Within HSE06, Mo2RhCo (space group Pmmm, no. 47) (uniaxial strain ∥ [001]: +1.2%) is found to have a mean atomic volume of 13.5 Å^3/atom.

Within PBEsol, Si2SO3 (space group C2) is found to have a mean atomic volume of 16.6 Å^3/atom.

Sn3O2I2 (space group C2/m, no. 12) was studied in r2SCAN, where its hole conductivity effective mass (directional harmonic mean) equals 0.430 m_0.

K2AlInTe4 (space group I-42m, no. 121) was studied in WC (remark: without LO-TO splitting), where its highest optical phonon frequency at Γ equals 297 cm^-1.

NaLaHfO4 (space group P4/nmm, no. 129) was studied in r2SCAN+D3(BJ), where its calculated Eg equals 3.75 eV.

InGaAlN3 (space group P3m1) (-2% biaxial strain in the (11-20) plane) was studied in vdW-DF-C09, where its calculated Eg equals 0.97 eV.

TaPt (space group Pmma, no. 51) (uniaxial strain ∥ [001]: +1%) was studied in LDA, where its density of electronic states g(E) within roughly 0.2 eV on either side of the Fermi level equals 0.830 states/eV per atom and its average Fermi velocity equals 3.887 10⁵ m/s.

Within PBEsol+DMFT, RuAg3 (space group P-6m2, no. 187) is found to have a largest long-lived d-shell local moment in the paramagnetic state of 0.604 Bohr magnetons, a maximum equal-time d-shell moment of 1.686 Bohr magnetons and a ratio of the quasiparticle effective mass to the band mass of 1.602.

Pt2Co4AlGa5 (space group I4/mmm, no. 139) was studied in SevenNet-l3i5 (machine-learned potential), where its formation energy equals -0.43 eV/atom.

Ta2Mo2Se5Te3 (space group P3m1) was studied in r2SCAN+rVV10, where its formation energy equals -0.62 eV/atom.

NiAl4Si (space group P4/mmm) was studied in PET-OMat-S (machine-learned potential) (remark: without LO-TO splitting), where its highest optical phonon frequency at Γ equals 327 cm^-1.

Rb2BaCd2O4 (space group C2/m, no. 12) was studied in PBEsol, where its low-frequency dielectric constant equals 11.6.

Within r2SCAN+rVV10, Ba2HfO4 (space group Pbam, no. 55) is found to have a hole conductivity effective mass (directional harmonic mean) of 1.408 m_0.

BaPt2As (space group I-42d, no. 122) was studied in HISS, where its bulk modulus K equals 83 GPa.

Within PBEsol, BaCaN12 (space group Pm) (remark: doubtful) is found to have a hole conductivity effective mass (directional harmonic mean) of 5.249 m_0.

Within LDA, RuIrGa2 (space group P4/mmm, no. 123) (remark: doubtful: the average over energy may be far from the value at the Fermi level itself, and can even change the other way) is found to have a density of electronic states g(E) within roughly 0.2 eV on either side of the Fermi level of 0.496 states/eV per atom.

BeCd3STe3 (space group R3m, no. 160) was studied in HSE06, where its calculated lowest direct bandgap equals 1.216 eV and its hole conductivity effective mass (directional harmonic mean) equals 0.286 m_0.

Within PBEsol, ScAg2Sb (space group P4/mmm, no. 123) is found to have a direction-averaged ρλ of 18.08 10⁻¹⁶ Ω m², a (ρλ)_ab of 14.94 10⁻¹⁶ Ω m², a product of resistivity and electron mean free path along the c direction of 31.16 10⁻¹⁶ Ω m², a Poisson's ratio (Hill) of 0.327, a longitudinal wave velocity of the polycrystalline aggregate of 4.125 km/s and a vt (polycrystal) of 2.093 km/s.

B2 CoZr was studied in HSE06 (remark: not the ground state), where its formation energy equals -0.52 eV/atom. As measured, CoZr (Pm-3m) has a formation enthalpy of -71.6 kJ/mol, or -0.371 eV/atom (298 K, direct synthesis calorimetry).

Au3NbTe4 (space group P-43m, no. 215) ((110) in-plane biaxial strain of -1%) was studied in r2SCAN0, where its calculated lowest direct bandgap equals 2.519 eV.

WAlO4 (space group Cmmm) (+3.6% biaxial strain in the (010) plane, other dimensions held) was studied in HSE06 (remark: without LO-TO splitting), where its highest optical phonon frequency at Γ equals 811 cm^-1.

ZrNbCN (space group Pmma, no. 51) was studied in PBEsol, where its density of electronic states g(E) within roughly 0.2 eV on either side of the Fermi level equals 0.237 states/eV per atom, its polycrystalline shear modulus in the Voigt-Reuss-Hill approximation equals 158.6 GPa, its VRH Young's modulus equals 401.2 GPa, its Poisson's ratio (Hill) equals 0.265, its longitudinal wave velocity of the polycrystalline aggregate equals 8.053 km/s and its vt (polycrystal) equals 4.553 km/s.

Within r2SCAN, Ti3Mn2Pd (space group P4/mmm, no. 123) (in the Hf3Mn2Pd lattice) is found to have a density of electronic states g(E) within roughly 0.2 eV on either side of the Fermi level of 0.358 states/eV per atom.

tetragonal zirconium oxysulfide was studied in LDA, where its mean atomic volume equals 13.1 Å^3/atom. Measurements on ZrOS (P213) find a volume of 15.40 Å³/atom (diffraction).